We ran N12 on C_i (q = 0) in La2Zn5Al3 (P-4m2) (30-atom supercell) and found that its DOS near EF (about ±0.4 eV) is 0.452 states/eV per atom.
When V_Ba (q = 0) (site 1 of 2) in Ba3AlSn2O9 (P-3m1) (30-atom simulation cell, with respect to the elemental phases) is calculated with r²SCAN, the formation enthalpy is 10.3 eV.
When an In2AlAs3(110) slab (C222_1) (5.6 Å thin film) is calculated with HISS (remark: doubtful: the cells may differ in a second way, such as a distortion that only some of them made, so their differences needn't come from the stated change), the electron affinity is 3.9 eV.
When Co6AgCu7 (Amm2) is calculated with PET-OMat-S (machine-learned potential), the formation enthalpy is 0.1 eV/atom.
When Y3Rh2In (P4/mmm) is calculated with rev-vdW-DF2, the DOS near EF (about ±0.2 eV) is 0.565 states/eV per atom.
We ran HSE12s on SrAgAl5Ga (P4mm) and found that its mean atomic volume is 20 Å^3/atom.
When a Cu2I3(010) slab (Cc) (6.1 Å thin film) is calculated with BEEF-vdW (remark: doubtful: it includes the strain energy of another functional's geometry), the surface energy is 0.2 J m⁻².
When the (010) surface of CuNiSbS3 (P212121) (11.1 Å film) is calculated with r²SCAN, the calculated direct gap Eg,dir is 0.421 eV.
We ran revTPSS on NiPd2Si4 (C2/m) (remark: doubtful: it includes the strain energy of another functional's geometry) and found that its formation enthalpy is -0.4 eV/atom.
We ran HSE06 on Ru2AuAl3 (P4/mmm) and found that its calculated band-gap energy is 0.0 eV.
When Al_Zn (site 3 of 3) in ordered Hg0.4Zn0.6S (Cm) (on 1 of 9 sublattice sites) is calculated with vdW-DF-C09 (remark: doubtful: it includes the strain energy of another functional's geometry), the substitutional energy is 0.0 eV.
We ran HSE06 on a neutral Al vacancy (5-fold site) in Sr2ZnGa4Al3 (P-4m2) (30-atom cell, from the pure elements) (remark: doubtful: it includes the strain energy of another functional's geometry) and found that its formation enthalpy is 1.0 eV.
When LaAg2Si2 (I4/mmm) is calculated with PET-OMat-S (machine-learned potential), the mean atomic volume is 20 Å^3/atom. When it is measured, the volume is 19.63 Å³/atom (diffraction).
We ran HSE06 on a thin film exposing the (010) face of Sc3Sb2Te (approximately 12 Å thick, {110} in cubic notation, with bismuth replacing the outermost antimony) and found that its calculated band-gap energy is 0.0 eV.
When Si substituting for P in Ba4Au2AsP (P2/m) (1 in 4) is calculated with r2SCAN+D3(BJ), the net μ_spin per cell is 1 μB and the largest on-site spin moment is 0.576 μB.
We ran r²SCAN on Cs6AgAu3I2 (C2) and found that its excess enthalpy over a mechanical mixture of C2/c Cs3Au2I and C2/c Cs3Ag2I is 0.531 meV per atom.